Simulation summary

* Cu3ScGa2O6 (No. 12): PET-OMAD-S (machine-learned potential) volume 11.5 Å³ per atom
* Ag2S (No. 224): GGA-PBE volume 27.5 Å³ per atom [experiment: Ag2S (P21/c): volume = 18.93 Å³/atom (diffraction)]
* Al (Fm-3m): PBE+D4 volume 15.8 Å³ per atom [experiment: volume = 16.41 Å³/atom (diffraction)]
* YLu3Pt4Sb4 (No. 215): DFT-LDA volume 21.9 Å³ per atom